DFT results

At the HSE06 hybrid DFT level, Ba substituting for La (site 2 of 2) in La2W2O9 [P-1] (1 in 4) shows a lattice constant a of 7.205 Å, a lattice constant b of 7.371 Å, a lattice constant c of 7.399 Å, a mean distance from the doped site to its 9 nearest neighbours of 2.727 Å and a change in volume per atom of 3.592 %.
According to r2SCAN meta-GGA, Pb<sub>Cd</sub><sup>0</sup> in monoclinic Cd<sub>2</sub>Cs<sub>3</sub>Pb<sub>2</sub>Rb [Pm, #6] (32-atom cell, from the pure elements) has a defect formation energy of 0.3 eV.
In experiments on bulk Ag3AuSe2 (I4132), the band gap is 0.9 eV (powder, diffuse reflectance). At the DFT-LDA level, the (10-10) surface of Ag3AuSe2 [R32] (8.4 Å film) shows a calculated smallest direct gap of 0.466 eV.
According to PET-MAD-S 1.6 (machine-learned potential), the (100) facet of orthorhombic Nb<sub>5</sub>Ti [Cmmm, #65] (6.9 Å film) has a surface energy of 2.2 J/m2.
At the GGA-PBEsol level, the (010) surface of Zr3Ir2NiZnAl2 [Amm2] (18.3 Å film) shows a work function of 4.1 eV.
At the PET-OMAD-S (machine-learned potential) level, the (010) facet of monoclinic Pb<sub>3</sub>S<sub>2</sub>Sn<sub>2</sub>Te<sub>3</sub> [Cm, #8] (4.4 Å film) shows a surface energy of 0.2 J/m2.
At the HSE03 level, an ultrathin sheet of S<sub>2</sub>Sb (remark: doubtful: the cell's symmetry or starting geometry may have kept it from a lower structure) shows an electron affinity of 3.2 eV.
According to GGA-PBEsol, the (110) facet of tetragonal Ag<sub>5</sub>Cu<sub>2</sub> [I4/mmm, #139] (10.0 Å film) has a surface energy of 1.2 J/m2.
According to DFT-LDA, a neutral S-on-Si antisite in a sheet of SiS (48-atom cell, Si-rich) (remark: doubtful: it includes the strain energy of another functional's geometry) has a defect formation energy of 3.2 eV.
According to rev-vdW-DF2+U, Fe<sub>Mo</sub> (site 3 of 4) in orthorhombic Mo<sub>2</sub>SSe<sub>3</sub> [Pmm2, #25] (1 in 8) (remark: doubtful: the moment doesn't fit the electron count, so bands are partly filled on this k-mesh) has a net spin moment of the cell of 2.644 μB and a largest spin moment on one atom of 3.357 μB.
According to PET-OMat-S (machine-learned potential), Rb<sub>Ba</sub> in tetragonal AgBaGaMg<sub>2</sub> [I4mm, #107] (1 in 5) (remark: doubtful: it relaxed to a cell whose proportions differ from the given one's by over 8%) has a substitution energy of 1.2 eV.
At the vdW-DF3-opt2 level, orthorhombic AlCu<sub>9</sub>In<sub>2</sub> [Immm, #71] shows a calculated band gap of 0.0 eV.
According to HSE06 hybrid DFT, Rb2TiBrCl5 [I4mm] has an energy of formation of -1.9 eV/atom.
According to GGA-PBEsol, a film with its surfaces parallel to the (100) planes of La<sub>2</sub>Mg<sub>3</sub>Pd<sub>2</sub> (about 14 Å thick (on the ordered crystal's own axes)) has a lattice constant a of 4.364 Å, a lattice constant b of 7.738 Å, a mean distance to the nearest neighbour of 2.779 Å and a height between the outermost atoms of 12.45 Å.
According to GGA-PBEsol, tetragonal Al<sub>8</sub>Si [I4/mmm, #139] has a density of states within about 0.4 eV of the Fermi level of 0.411 states/eV per atom.
According to GGA-PBEsol, F<sub>i</sub><sup>0</sup> in rhombohedral O<sub>3</sub>ScY [R-3, #148] (40-atom cell, from the pure elements) has a defect formation energy of -0.7 eV.
At the GGA-PBEsol level, the (010) facet of monoclinic rubidium thallium cadmium selenide RbTlCdSe2 [C2/m] (8.8 Å film) shows an ionization energy of 4.1 eV.
At the PET-OMat-S+D3(BJ) (machine-learned potential) level, Va<sub>In</sub><sup>0</sup> (site 6 of 7) in trigonal GaIn<sub>7</sub>Se<sub>6</sub>Te<sub>2</sub> [P3m1, #156] (48-atom cell, from the pure elements) shows a defect formation energy of 2.2 eV.
At the rev-vdW-DF2 level, HfZrMo4O16 [C2/m] shows a volume of 15 Å³/atom.
At the SOGGA level, Pb<sub>Ge</sub> (site 1 of 3) in tetragonal Ge<sub>7</sub>Rh<sub>5</sub> [I4mm, #107] (1 in 21) (remark: doubtful: it includes the strain energy of another functional's geometry) shows a substitution energy of 1.1 eV.
According to GGA-PBEsol, monoclinic Au<sub>8</sub>Ba<sub>3</sub>Sn<sub>3</sub> [C2/m, #12] has a bulk modulus of 68 GPa.
According to HISS, Cd<sub>Zn</sub> (site 7 of 7) in rhombohedral S<sub>4</sub>Te<sub>3</sub>Zn<sub>7</sub> [R3m, #160] (1 in 21) has a calculated widest gap near the Fermi level of 1.366 eV and a calculated gap between filled and empty levels of 1.366 eV.
According to GGA-PBEsol, a film with its surfaces parallel to the (010) planes of La<sub>2</sub>Pd<sub>2</sub>RhSn<sub>3</sub>Y (about 13 Å thick ({10-10} on the underlying hexagonal axes)) has a work function of 2.8 eV.
At the HSE06+D3(BJ) level, a neutral Te vacancy (site 1 of 4) in Sn4S3SeTe4 [P3m1] (36-atom cell) (remark: doubtful: the cells may differ in a second way, such as a distortion that only some of them made, so their differences needn't come from the stated change) shows a density of states within about 0.4 eV of the Fermi level of 0.131 states/eV per atom.